DFT results

W4SeTe7 (space group Pm), +4.5% biaxial strain in the (001) plane, other dimensions held | PBE+D3(BJ) | N(E) within ~0.4 eV of E<sub>F</sub> 0.347 states/eV per atom | strain energy per atom 55.23 meV per atom | mean in-plane normal stress in the tension-positive convention 7.332 GPa
rhombohedral Sb (space group R-3m, no. 166) | GGA-PBEsol | V/N 29.9 Å³ per atom; vs experimental value: volume 29.96 Å³/atom (4 K, diffraction)
HfTi<sub>2</sub>BaO<sub>6</sub> (space group P4/mmm, no. 123), P = 16 GPa | r2SCAN meta-GGA | unit cell dimension a 3.830 Å | c 7.520 Å | calculated density 7.640 g cm⁻³ | average nearest-neighbor distance ⟨d<sub>NN</sub>⟩ 2.030 Å | minimum first-shell distance around O 1.815 Å | longest O–X distance (X = first-shell neighbor) 1.945 Å
FeTiSr<sub>2</sub>O<sub>6</sub> (space group P4/mmm, no. 123) | rVV10 | N(E) within ~0.2 eV of E<sub>F</sub> 0.199 states/eV per atom | spin polarization around the Fermi energy -59.76 % | largest atomic spin magnetic moment 2.691 Bohr magnetons
AlAgO<sub>2</sub> (space group P3m1, no. 156) | r2SCAN meta-GGA | calculated density 5.571 g cm⁻³ | average nearest-neighbor distance ⟨d<sub>NN</sub>⟩ 1.869 Å | unit cell dimension a 3.041 Å | c 6.209 Å | ⟨d⟩ from the Ag site to its 4 NNs 2.331 Å
AlNbTiC (space group P6<sub>3</sub>mc, no. 186) | r2SCAN meta-GGA | calculated density 5.272 g cm⁻³ | average nearest-neighbor distance ⟨d<sub>NN</sub>⟩ 2.317 Å
SnSi<sub>4</sub>C<sub>5</sub> (space group P3m1, no. 156) | GGA-PBEsol (remark: without LO-TO splitting) | maximum zone-center phonon frequency (no LO-TO splitting) 916 cm⁻¹
TiN (space group Fm-3m), on the lattice of HfN | GGA-PBEsol | average nearest-neighbor distance ⟨d<sub>NN</sub>⟩ 2.245 Å | ⟨d⟩ from the Ti site to its 6 NNs 2.245 Å
Ni<sub>6</sub>NbTa (space group P4/mmm, no. 123) | PET-OMat-S (machine-learned potential) (remark: without LO-TO splitting) | maximum zone-center phonon frequency (no LO-TO splitting) 240 cm⁻¹
Mn3Sn (space group P63/mmc), spins ferromagnetic | GGA-PBE | V/N 13.9 Å³ per atom; vs experimental value: Mn3Sn (P63/mmc): volume 15.77 Å³/atom (diffraction)
Ga<sub>8</sub>Se<sub>7</sub>S (space group P3m1, no. 156) | PBE+D3(BJ) | unit cell dimension a 3.752 Å | c 31.56 Å | calculated density 4.933 g cm⁻³ | average nearest-neighbor distance ⟨d<sub>NN</sub>⟩ 2.448 Å | minimum first-shell distance around Ga 2.391 Å | longest Ga–X distance (X = first-shell neighbor) 2.471 Å
hcp Ni (space group P6<sub>3</sub>/mmc, no. 194) | GGA-PBEsol | lowest Γ-point phonon frequency excluding acoustic modes (imaginary reported as negative) 140.8 cm⁻¹